First-principles data

In the lab, ILi (Fm-3m) at ambient pressure shows a volume of 27.00 Å³/atom (diffraction). At the r²SCAN level, rock-salt ILi (external pressure of 4 GPa) shows a volume per atom of 24 A^3/atom. In experiments on CSi (F-43m) at ambient pressure, the volume is 10.35 Å³/atom (diffraction). At the GFN1-xTB (tight binding) level, 3C-CSi (external pressure of 6 GPa) shows a volume per atom of 11 A^3/atom. At the SevenNet-l3i5 (machine-learned potential) level, TiNbC₂ (titanium niobium carbide) (P4/mmm) shows a volume per atom of 11 A^3/atom. As measured, InN (P63mc) has a volume of 15.39 Å³/atom (diffraction). At the GGA-PBE level, InN (indium nitride) (P6₃/mmc) shows a volume per atom of 13 A^3/atom. At the revPBE+D3(BJ) level, Mg₃ZnO₄ (magnesium zinc oxide) (R-3m) shows a volume per atom of 10 A^3/atom. According to GGA-PBE, O₄SiSn (P2₁) ((100) biaxial strain, ε = -1.6%) has a volume per atom of 18 A^3/atom. According to PBE+U, EuIn2Ir4Ge4 (I-42m) has a volume per atom of 20 A^3/atom. At the GGA-PBE level, AlAsInP (Pmm2) (uniaxial strain ε = +1% along [100]) shows a volume per atom of 25 A^3/atom. At the PET-OMat-S (machine-learned potential) level, Ta₄NbCr₃C₄ (tantalum niobium chromium carbide) (Pm) shows a volume per atom of 13 A^3/atom. At the GGA-PBE level, W2Ag (P-3m1) shows a volume per atom of 16 A^3/atom. According to GGA-PBE, Al₃As₂N (I-4m2) has a volume per atom of 18 A^3/atom. According to PET-OMAD-S (machine-learned potential), Zr4Si3Ge (P2/m) has a volume per atom of 18 A^3/atom. According to GGA-PBE, Y2PdInSn4 (P4/mmm) (+3% uniaxial strain along [110]) has a volume per atom of 25 A^3/atom. According to PET-OMAD-S (machine-learned potential), Cd₄MgSe₂Te₃ (I-4m2) has a volume per atom of 31 A^3/atom. According to PET-OMAD-S (machine-learned potential), WTi₃C₄ (tungsten titanium carbide) (R-3m) ((10-10) biaxial strain, ε = -0.8%) has a volume per atom of 10 A^3/atom. At the PET-OMAD-S (machine-learned potential) level, Cd₃STe₂ (Cm) ((001) biaxial strain, ε = +2.4%) shows a volume per atom of 32 A^3/atom. As measured, unstrained BiSe (Fm-3m) has a volume of 26.87 Å³/atom (diffraction). At the PBE+D3(BJ) level, nevskite (BiSe) (P-3m1) (-3% biaxial strain in the (0001) plane) shows a volume per atom of 28 A^3/atom. Measurements on Mg2Si (Fm-3m) find a volume of 21.34 Å³/atom (diffraction). At the vdW-DF-cx level, Mg₂Si (magnesium silicide) (Fm-3m) shows a volume per atom of 22 A^3/atom. At the GGA-PBEsol level, 6H-CGe (relaxed from P63mc) shows a volume per atom of 12 A^3/atom. At the PET-OMAD-S (machine-learned potential) level, Co₃NiSi₈ (cobalt nickel silicide) (Pm-3m) ((110) biaxial strain, ε = -3%) shows a volume per atom of 12 A^3/atom. As measured, Co3S4 (Fd-3m) has a volume of 14.84 Å³/atom (diffraction). According to GGA-PBE, Co₃S₄ (cobalt sulfide) (Fd-3m) has a volume per atom of 14 A^3/atom. When NaNiO2 (C2/m) is measured, the volume is 9.98 Å³/atom (diffraction). At the GGA-PBEsol level, NaNiO₂ (sodium nickel oxide) (Cmcm) (ferromagnetic configuration) shows a volume per atom of 10 A^3/atom. According to MACE-MPA-0 (machine-learned potential), MgCd2CoO4 (Cm) (-4.5% uniaxial strain along [001]) has a volume per atom of 14 A^3/atom. At the GGA-PBE level, Ca₂TiNbO₆ (calcium titanium niobium oxide) (P4/mmm) shows a volume per atom of 12 A^3/atom.